DFT results

We ran DFT (r2SCAN) on NbVC(100) surface (Pnma, #62) (15.7 Å thin film) and found that its surface energy γ is 3.30 J/m^2.
When a neutral Ga antisite on the Si site in Pt₂GaSi (P2₁/m, #11) (32-atom cell, chemical potentials of the pure elements) is calculated with hybrid DFT (HSE06) (remark: doubtful: it includes the strain energy of another functional's geometry), the energy of formation is 0.12 eV.
We ran HISS on Pb₄CdS₅(100) surface (I4/m, #87) (9.2 Å thin film) and found that its computed lowest direct band-gap energy E_dir is 2.404 eV.
When GeSe₂ (Fdd2, #43) is calculated with r²SCAN0, the computed energy band gap is 3.29 eV. In the lab, GeSe2 (P21/c) shows a band gap of 2.74 eV (at an unstated temperature).
When Ag₂CdSiS₃Se(010) surface (Cm, #8) (15.7 Å thin film) is calculated with MACE-MPA-0+D3(BJ) (machine-learned potential), the surface energy γ is 0.57 J/m^2.
When LaNi₂Ga (R3̄m, #166) is calculated with DFT (r2SCAN), the density of states within about 0.4 eV of the Fermi energy is 0.683 states/eV per atom.
We ran optB88-vdW on a neutral Ga-on-Sb antisite (site 2 of 7) in GaAl6Sb7 (R3m) (42-atom cell, from the pure elements) (remark: doubtful: it includes the strain energy of another functional's geometry) and found that its energy of formation is 1.64 eV.
We ran hybrid DFT (HSE06) on Nb₃VN₄(112̄0) surface (P3m1, #156) (7.8 Å thin film) and found that its density of states within about 0.2 eV of the Fermi energy is 0.199 states/eV per atom.
We ran DFT (r2SCAN) on Y₂CuNi₃Ge₄ (P4̄m2, #115) and found that its density of states within about 0.4 eV of the Fermi energy is 0.423 states/eV per atom.
We ran PBE0-1/3 on La₃CuSiS₇ (P6₃, #173) and found that its computed maximum gap around the Fermi energy is 3.940 eV and its computed E_LUMO − E_HOMO is 3.940 eV.
When InCdTiCl₆(112̄0) surface (P312, #149) (9.9 Å thin film) is calculated with DFT (r2SCAN), the surface energy γ is 0.17 J/m^2.
When a (311) slab of damiaoite (PtIn₂) (9.6 Å thin film) is calculated with DFT (LDA) (remark: doubtful: it includes the strain energy of another functional's geometry), the surface energy γ is 1.44 J/m^2.
We ran r²SCAN+D4 on Bi₂O₂Se (C2/c, #15) and found that its computed energy band gap is 1.56 eV.
When ordered Rb₀.₈K₀.₂F (I4/mmm, #139) is calculated with SevenNet-l3i5+D3(BJ) (machine-learned potential), the lowest q = 0 optical phonon frequency ν_opt (minus sign if imaginary) is 35.78 cm⁻¹.
We ran mBEEF on a neutral Ag antisite on the Au site in Pd₆AuAg (P4/mmm, #123) (32-atom cell, chemical potentials of the pure elements) (remark: doubtful: it includes the strain energy of another functional's geometry) and found that its energy of formation is 0.16 eV.
When W₇Ag(010) surface (Cmmm, #65) (11.1 Å thin film) is calculated with DFT (LDA) (remark: doubtful: it includes the strain energy of another functional's geometry), the surface energy γ is 3.33 J/m^2.
When AuBiO₂(010) surface (P2₁/m, #11) (10.9 Å thin film) is calculated with hybrid DFT (HSE06), the VBM depth below vacuum is 5.67 eV.
When a neutral Al vacancy (6-fold site) in Al₂S₃ (C2/m, #12) (60-atom simulation cell) is calculated with DFT (LDA) (remark: doubtful: the moment doesn't fit the electron count, so bands are partly filled on this k-mesh), the total magnetic moment per cell is 2.127 μB and the highest spin moment of any atom is 0.286 μB.
We ran r²SCAN+rVV10 on Hf₅Te₄(110) surface (I4/m, #87) (7.5 Å thin film) and found that its surface energy γ is 0.71 J/m^2.
When Sn substituting for Fe in Fe2Al3Si (Fd-3m) (1 in 8) is calculated with SCAN (remark: doubtful: it includes the strain energy of another functional's geometry), the energy of substitution is 3.53 eV.
When In substituting for Mg in Mg3Rh3Ge (R-3m) (1 in 12) is calculated with DFT (r2SCAN), the energy of substitution is 0.24 eV.
We ran hybrid DFT (HSE06) on La₂Au₄Ag₃(001) surface (Fmmm, #69) (14.5 Å thin film) and found that its vacuum work function is 3.72 eV.
When Zr₄GeC₂S (P6̄m2, #187) is calculated with PET-OMAD-S (machine-learned potential), the average volume per atom is 15.6 A^3/atom.
When BaHSeI (Cmc21) is calculated with DFT (r2SCAN), the lattice parameter along the a axis is 5.452 Å, the lattice constant b is 9.436 Å, the c-axis length is 11.15 Å, the mass density is 3.985 g/cm³, the average nearest-neighbor distance is 2.401 Å and the average distance d_avg from I to the 13 nearest atoms is 3.864 Å.